Calculated properties

## half-Heusler CoTiSb
optB88-vdW results
bulk modulus B: 142 GPa

## HgCr2S4 [Fd-3m]
r2SCAN+rVV10, corrected for spin-orbit coupling results
formation energy per atom: -0.87 eV per atom

## Nb4GaS8 [No. 216]
DFT (PBE) results
mean atomic volume: 19.6 Å^3/atom
experiment: volume = 19.15 Å³/atom (50 K, diffraction)

## PdGd [No. 63]
LAK results
total magnetic moment per atom: 3.81 μB per atom